DFT results

Q: What does DFT-r2SCAN give for La2Pd2In3 (C2/m)?
A: The hyperbolic bandwidth is 0.00 eV and the mean ε2 over 800–2500 nm (interband only, no Drude term) is 43.

Q: What does DFT-r2SCAN give for tetragonal LaC2 (I4/mmm)?
A: The enthalpy of formation is -0.32 eV atom⁻¹.
Measurements on it find a formation enthalpy of -17 kcal/mol (298 K).

Q: What does DFT-r2SCAN give for Sr2AgIn3Sn4 (P-4m2)?
A: The unscreened free-carrier plasma energy ħω_p is 4.67 eV, the minimum unscreened plasma energy over polarizations is 1.62 eV, the lowest plasmon excitation energy is 11.31 eV, the total solar absorptance of an opaque surface is 39 %, the T_lum (film thickness 10 nm) is 19 % and the hyperbolic bandwidth is 0.38 eV.

Q: What does r²SCAN with spin–orbit coupling give for Ba2Zn2AsPO (Cm)?
A: The VB spin splitting is 0.00 meV, the linear-in-k valence-band spin-splitting parameter is 0.09 eV Å, the energy separation of the spin-split conduction bands is 0.00 meV and the spin-splitting coefficient αCB is 0.05 eV Å.

Task: estimate the r²SCAN+rVV10 result for Cs3Rb2US6 (C2/m).
Answer: (ρλ)_max (worst transport axis) 366 ×10⁻¹⁶ Ω m² and spin polarization of the current -100 %

Task: estimate the r²SCAN+U result for MnTiTaO6 (P4_2nm).
Answer: basal-plane hole effective mass 2.8 m0 and mh* along c 6.7 m0

Task: estimate the r²SCAN+rVV10 result for Tl4TeSe5 (I4/m).
Answer: N(EF) including spin-orbit coupling 0.53 per eV per atom

Q: What does DFT-r2SCAN give for LaMg5Ni (Cmcm)?
A: The La 5d PDOS at EF (states/eV/La atom) is 0.82, the La 4f PDOS at EF (states/eV/La atom) is 0.068 and the Ni 3d PDOS at EF (states/eV/Ni atom) is 0.28.

Q: What does DFT-r2SCAN give for SrMg2Si2 (P2_1/m)?
A: The (ρλ)_max (worst transport axis) is 366 ×10⁻¹⁶ Ω m².

Q: What does DFT-r2SCAN give for LaCoSn3 (Cmmm)?
A: The intraband plasma frequency is 3.12 eV, the Fermi-surface rms average of vF is 4.35 ×10⁵ m/s, the figure of merit ρ0λ is 25.1 ×10⁻¹⁶ Ω m², the lowest free-carrier plasma energy is 1.83 eV, the maximum plasma energy ħω_p is 3.71 eV and the ρλ along the most favorable axis is 18.0 ×10⁻¹⁶ Ω m².

Q: What does r²SCAN+rVV10 give for GaUCl6 (C2/m)?
A: The net magnetic moment μ is 0.00 μB/atom.

Task: estimate the r²SCAN+U result for hematite (iron sesquioxide).
Answer: C11 360 GPa, C12 170 GPa, C13 142 GPa, C33 319 GPa, C44 89.3 GPa and C14 13.5 GPa
In experiments on Fe2O3 (R-3c), the C11 is 355.9 GPa (single crystal, 298 K, ultrasonic), the C33 is 299.2 GPa (single crystal, 298 K, ultrasonic) and the C44 is 85.69 GPa (hematite, single crystal, 298 K).

Q: What does DFT-r2SCAN give for ScIrCuSn (F-43m)?
A: The enthalpy of formation is -0.54 eV atom⁻¹.

Q: What does DFT-r2SCAN give for BaIr2GeAs (I4mm)?
A: The C11 is 193 GPa, the C12 is 70.1 GPa, the C13 is 54.8 GPa, the C33 is 99.3 GPa, the C44 is 33.2 GPa and the C66 is 88.2 GPa.

Q: What does r²SCAN+rVV10 give for Rb2SrCeBr8 (P2/m)?
A: The E(VB) − E(VB−1) is 0.12 eV.

Q: What does r²SCAN+rVV10 give for Cs2PdH4 (P4_2/mnm)?
A: The Pugh's ductility index (B/G) is 2.85, the longitudinal wave velocity is 2.32 km/s, the shear sound velocity is 1.13 km/s, the mean sound speed is 1.27 km/s, the T_Debye is 132 K and the κ_min is 0.31 W/(m·K).

Task: estimate the DFT-r2SCAN result for Pd7In5 (C2/m).
Answer: reflectance at 450 nm 45 %, reflectance at 550 nm 56 %, reflectance at 633 nm 63 % and reflectance at 650 nm 66 %

Q: What does r²SCAN shifted to the HSE06 gap give for Na2ZnBe2O4 (C2/m)?
A: The refractive index at 45° from [001] at a wavelength of 589 nm is 1.66, the b-axis refractive index at 589 nm is 1.69 and the RI at 589 nm (vibration direction 20° from a) is 1.73.

Task: estimate the r²SCAN+rVV10 shifted to the HSE06 gap result for C12H6N18ORb2 (C2/c).
Answer: refractive index in the long-wavelength limit 1.78, ε∞ 3.16, refractive index at 589 nm 1.83, static electronic birefringence 0.453, birefringence (λ = 589 nm) 0.497 and Abbe coefficient 20

Q: What does DFT-HSE06 give for Mn2Se3 (P-3m1)?
A: The theoretical band gap is 0.00 eV.

Task: estimate the DFT-r2SCAN result for Chevrel-phase Mo3Te4.
Answer: interband part of Im ε(ω) at a photon energy of 3 eV 16 and interband part of Im ε(ω) at a photon energy of 5 eV 9.3

Task: estimate the r²SCAN+U result for BaV6O11 (Cmcm).
Answer: bulk modulus K 188 GPa

Task: estimate the DFT-r2SCAN result for Gd3ScO6 (R-3).
Answer: C11 252 GPa, C12 95.9 GPa, C13 117 GPa, C33 192 GPa, C44 58.5 GPa and C14 -3.1 GPa

Q: What does DFT-r2SCAN give for U3ZrC4 (P2/c)?
A: The average Bader volume of U is 17.5 Å³, the average Bader volume of Zr is 12.4 Å³ and the average Bader volume of C is 13.6 Å³.

Task: estimate the DFT-r2SCAN result for Y6Ag5Au (Cmmm).
Answer: hyperbolic bandwidth 0.00 eV and mean ε2 over 800–2500 nm (interband only, no Drude term) 29

Task: estimate the r²SCAN+rVV10 result for Mg3(TeO3)2Br2 (C2/m).
Answer: main component Vzz of the EFG tensor at Te -46.4 ×10²¹ V/m², quadrupole asymmetry parameter for tellurium 0.14, main component Vzz of the EFG tensor at Br 3.82 ×10²¹ V/m², quadrupole asymmetry parameter for bromine 0.06, absolute value of the nuclear quadrupole coupling constant of bromine 28.5 MHz and Br NQR frequency ν_NQR (highest line) 14.3 MHz

Task: estimate the r²SCAN+U+rVV10 result for MnAuI6 (C2/m).
Answer: unsigned on-site spin magnetic moment (Mn, w/ SOC) 4.37 Bohr magnetons and net spin magnetisation including spin-orbit coupling 4.17 μB per formula unit

Task: estimate the DFT-r2SCAN result for Ca2LaS3 (Immm).
Answer: real permittivity ε′ at 633 nm 1.6 and imaginary part of the dielectric function at 633 nm 1.8

Task: estimate the DFT-r2SCAN result for Ru2PdGa3 (Cmmm).
Answer: theoretical band gap 0.00 eV

Q: What does DFT-r2SCAN give for Rb2Mg5Pb3 (I4/mmm)?
A: The unscreened free-carrier plasma energy ħω_p is 2.01 eV, the minimum unscreened plasma energy over polarizations is 0.50 eV, the lowest plasmon excitation energy is 9.58 eV, the total solar absorptance of an opaque surface is 49 %, the T_lum (film thickness 10 nm) is 16 % and the hyperbolic bandwidth is 0.18 eV.

Task: estimate the r²SCAN+U result for Ba2YCr2F11 (P32).
Answer: valence-band separation Ev1 − Ev2 within the VBM spin channel 0.00 eV

Task: estimate the DFT-r2SCAN result for Li2CuRuF8 (Cmmm).
Answer: net magnetic moment μ 0.00 μB/atom